| Compound | Space group | observed | Theory | Average volume per atom [A^3/atom] |
|---|---|---|---|---|
| PrBi7Zr6O24 | P1, no. 1 | - | DFT-r2SCAN | 15 |
| Ga16PN15 | Im-3m, no. 229 | - | r²SCANh | 10 |
| Tl2MgSe2 | R-3m, no. 166 | - | r²SCAN+rVV10 | 27 |
| Y13Co2 | P-1, no. 2 | - | DFT-r2SCAN | 31 |
| zinc-blende AlP | F-43m | - | HSE06+D3 | 20 |
| α-B6O | - | volume 7.37 Å³/atom (diffraction) | DFT-r2SCAN | 7 |
| In3Al8AsP12 | P1, no. 1 | - | DFT-r2SCAN | 22 |
| Ca2Sb | I4/mmm, no. 139 | Ca2Sb (I4mm): volume 30.04 Å³/atom (diffraction) | r²SCAN+rVV10 | 31 |
| Hf2SnSb3 | P-4m2 | - | r²SCAN+rVV10 | 24 |
| Ba16AsP7O24N8 | Cm, no. 8 | - | r²SCANh | 16 |
| paraelectric LiNbO3 | - | volume 10.29 Å³/atom (diffraction) | r²SCAN+rVV10 | 11 |
| TbCuAs2 | P4/nmm, no. 129 | volume 18.83 Å³/atom (293 K, diffraction) | DFT-r2SCAN | 19 |